First-principles data

According to DD-RSH-CAM, H1 Li1 O4 S1 (P1) has a computed band gap of 11.6 eV. At the r2SCAN meta-GGA level, Y6Pt13Al4 (Im-3m) shows a density of 12.36 g/cm³, an energy above competing phases of -32 meV/atom, a cohesive energy of 6.19 eV/atom and a states at Fermi level of 0.27 per eV per atom. According to HSE06 hybrid DFT, rock-salt YSb (Fm3̄m) has a net magnetic moment of 0.0 μB per atom. At the r2SCAN meta-GGA level, Ag3 Br4 Rb1 (I4̄2m) shows a computed band gap of 1.3 eV. At the r2SCAN meta-GGA level, Cs1 Cu1 F3 (C2/c) shows a volume of 18 Å³ per atom. At the r2SCAN meta-GGA level, Be1 Sc1 Si1 (P6̄2m) shows a bulk modulus of 104 GPa. At the r2SCAN meta-GGA level, Ge3 La2 Pt3 Th1 (Amm2) shows a computed band gap of 0.0 eV. At the r2SCAN meta-GGA level, N2 Sr1 V1 (P4/nmm) shows a largest atomic moment of 0.64 μB, a magnetisation of 0.00 T and a lead of parallel spins over the best other order of -15 meV per magnetic atom. At the DFT (PBE) level, Ba2 La1 Mo1 O6 (Fm3̄m) shows a net magnetic moment of 0.0 μB per atom. According to PBEsol, Reuss's bound at 300 K, Ge1 Pt1 Th1 (P6₃mc) has a Reuss bulk modulus at 300 K by PBEsol of 128.1 GPa. In experiments on CsCdCl3 (P63/mmc), the optical gap is 4.75 eV (optical absorption). According to HSE06 hybrid DFT, cubic CsCdCl₃ has a computed band gap of 3.2 eV. According to DFT (PBE), Ge1 Ir1 Y1 (P6̄m2) has a volume of 20 Å³ per atom. According to r²SCAN+D3, Cl3 H6 O5 P3 (P1) has a volume of 15 Å³ per atom. At the r2SCAN meta-GGA level, Ge2 Li1 Mn5 (I4̄2d) shows a largest atomic moment of 3.82 μB, a magnetisation of 0.21 T, a size of the spin polarisation at Fermi level of 68 % and a lead of parallel spins over the best other order of -160.9 meV per magnetic atom. At the r²SCAN+rVV10 level, CaSnN2 (R-3m) shows a formation energy of -0.7 eV per atom. According to r2SCAN meta-GGA, Be6 C1 N3 (R3̄) has a net magnetic moment of 0.0 μB per atom. According to r2SCAN meta-GGA, Li1 Lu3 O5 (P1̄) has a volume of 13 Å³ per atom. At the HSE06 hybrid DFT level, ordered Ba₀.₅Ca₀.₅TiO₃ (R3m) shows a computed band gap of 3.9 eV. According to r2SCAN meta-GGA, CsCl-type HoMg has a volume that each H atom adds of 1.7 Å³. At the HSE06, on r²SCAN+rVV10's cells level, ordered K₀.₅Na₀.₅S (P6₃/mmc) shows a HSE06 gap's slope with pressure of 22.1 meV per GPa. At the r²SCAN+rVV10 level, Ga1 Li2 Na1 P2 (P4̄m2) shows a volume of 17 Å³ per atom. According to r²SCAN+rVV10, potassium-intercalated graphite (KC₈) has a shear modulus of 80 GPa and a Young's modulus of 194 GPa. According to r²SCANh, Au1 Na1 O2 (C2/m) has a computed band gap of 2.6 eV. According to r2SCAN meta-GGA, Cu1 Mn1 (P4/mmm) has a formation energy of 0.0 eV per atom.